First-principles data

Ga2Al5As4Sb3 (space group R3m) | DFT-HSE06 | average electron effective mass: 0.10 m₀
SrCaAg2Cu2Si4 (space group C222) | PET-OMAD-S (machine-learned potential) | average volume per atom: 18 Å³ per atom
Sc3Zr (space group P4/mmm) | DFT (LDA) | average DOS within approximately ±0.2 eV of the Fermi level: 1.433 states/eV per atom | Fermi velocity averaged over the Fermi surface: 2.372 10⁵ m/s
BaLaMnO4 (space group I4mm) | DFT-HSE06 | formation energy from the elements: -2.7 eV atom⁻¹
CaPd2Sn (space group R-3m) | DFT-PBEsol | bulk modulus B: 50 GPa
In2BP2Sb (space group P3m1) | PET-OMat-S (machine-learned potential) | average volume per atom: 23 Å³ per atom
MgGa2Se4 (space group R-3m) | rVV10 | isotropic shear modulus μ (Hill approximation): 17.60 GPa | Young's modulus (Voigt–Reuss–Hill average): 45.46 GPa | C11: 78.24 GPa | C12: 33.10 GPa | C13: 14.89 GPa | C33: 55.43 GPa
CaHOF (space group R3m), ε_biax = +1.6% in the (0001) plane, all other strains zero | DFT-PBEsol | lowest q = 0 optical phonon frequency ν_opt (minus sign if imaginary): 219.0 cm-1 | average ε∞: 2.296 | long-wavelength refractive index n∞ averaged over polarisation directions: 1.515 | optical anisotropy Δn (ne − no): -0.062
Hg4S2SeTe (space group I-42m), at the lattice parameters of Cd4S2SeTe | DFT-r2SCAN (remark: without LO-TO splitting) | highest optical phonon frequency at Γ: 256 cm-1
Hf2ZrGa3Al6 (space group Fmmm), 6 GPa | PET-OMat-S (machine-learned potential) | lowest q = 0 optical phonon frequency ν_opt (minus sign if imaginary): 75.77 cm-1
antiperovskite Sr3SnO (space group Pm-3m), -1.6% axial strain in the [001] direction | DFT-r2SCAN | volumetric mass density: 4.888 g/cm3 | mean nearest-neighbor separation: 2.769 Å | minimum first-shell distance around O: 2.532 Å | distance from oxygen to the furthest atom in its first coordination sphere: 2.582 Å | average strain perpendicular to the loading direction: 0.342 % [experimental value: unstrained Sr3SnO (perovskite type, Pm-3m): density 4.78 g/cm³]
NaYW2O8 (space group I-4) | DFT-PBEsol (remark: without LO-TO splitting) | highest optical phonon frequency at Γ: 904 cm-1
SrH2PbO2Cl2 (space group Cm) | DFT-PBEsol | εs: 14
Zr2NiPb (space group P2_1/m), at the lattice parameters of Zr2NiGe | DFT-PBEsol | lowest q = 0 optical phonon frequency ν_opt (minus sign if imaginary): 61.25 cm-1
MgZn2SeTe2 (space group P3m1), +3.6% uniaxial strain along [0001] | DFT-PBEsol | average volume per atom: 28 Å³ per atom
Mg3AuAl3Si2 (space group P-62m) | DFT-HSE06 (remark: doubtful: it includes the strain energy of another functional's geometry) | formation energy from the elements: -0.3 eV atom⁻¹
CdZn3O4 (space group R-3m) | PET-OMat-S (machine-learned potential) | isotropic shear modulus μ (Hill approximation): 51.13 GPa | Young's modulus (Voigt–Reuss–Hill average): 137.8 GPa | C11: 224.5 GPa | C12: 122.0 GPa | C13: 104.1 GPa | C33: 246.7 GPa
AuCd-type MoPt, biaxially strained by -1.6% in the (010) plane | DFT-r2SCAN | average DOS within approximately ±0.2 eV of the Fermi level: 0.692 states/eV per atom | Fermi velocity averaged over the Fermi surface: 3.813 10⁵ m/s | energy difference ΔE with respect to the unstrained lattice: 15.78 meV atom⁻¹ | mean in-plane normal stress in the tension-positive convention: -10.26 GPa
CaZn3Ge (space group I4mm) | DFT-r2SCAN (remark: doubtful: it relaxed to a cell whose proportions differ from the given one's by over 8%) | electron-phonon coupling strength λ: 0.372 | 300 K electron mean free path: 11.72 nm
C54 TiSi2 (space group Fddd), +0.8% biaxial strain in the (100) plane | mBEEF | average DOS within approximately ±0.2 eV of the Fermi level: 0.355 states/eV per atom
KLa2NbO6 (space group C2/m), biaxially strained by -1.5% in the (010) plane | DFT-PBEsol (remark: without LO-TO splitting) | highest optical phonon frequency at Γ: 799 cm-1
Ti4S2Se5Te (space group P3m1), at the lattice parameters of Hf4S2Se5Te | rVV10 (remark: without LO-TO splitting) | highest optical phonon frequency at Γ: 273 cm-1
6H-CdI2 (space group P3m1) | rVV10 | average volume per atom: 37 Å³ per atom [experimental value: CdI2 (R-3m): volume 35.47 Å³/atom (diffraction)]
Ag8CuNi (space group Cmmm), biaxially strained by +1.5% in the (001) plane | PET-OMAD-S (machine-learned potential) (remark: without LO-TO splitting) | highest optical phonon frequency at Γ: 207 cm-1
RbLi2As (space group R3m) | DFT-PBEsol | formation energy from the elements: -0.6 eV atom⁻¹
Mg3Cd2HgS6 (space group P3m1) | DFT-PBEsol | lowest q = 0 optical phonon frequency ν_opt (minus sign if imaginary): 24.75 cm-1
RaPdCl6 (space group R-3m) | DFT-PBEsol | formation energy from the elements: -1.3 eV atom⁻¹
Mo2O2BrCl7 (space group P1) | rVV10 | formation energy from the elements: -1.3 eV atom⁻¹
MgZr3C (space group Pm-3m) | WC | average volume per atom: 19 Å³ per atom
Pb2GeSi7 (space group Imm2) | DFT-PBEsol | average DOS within approximately ±0.2 eV of the Fermi level: 0.094 states/eV per atom | isotropic shear modulus μ (Hill approximation): 38.06 GPa | Young's modulus (Voigt–Reuss–Hill average): 96.63 GPa | ν (Hill average): 0.270 | longitudinal acoustic velocity (polycrystalline average): 5.002 km/s | S-wave velocity of the polycrystalline material: 2.810 km/s
NbSnS2Se2 (space group P-3m1), biaxially strained by -1.2% in the (0001) plane | optB88-vdW | average DOS within approximately ±0.2 eV of the Fermi level: 0.373 states/eV per atom
BaPtAl2 (space group R3m) | DFT-r2SCAN | ab-plane electron-phonon resistivity at 300 K: 50.33 uOhm cm | c-axis ρe-ph at 300 K: 158.1 uOhm cm | electron-phonon coupling strength λ: 1.178 | 300 K electron mean free path: 4.204 nm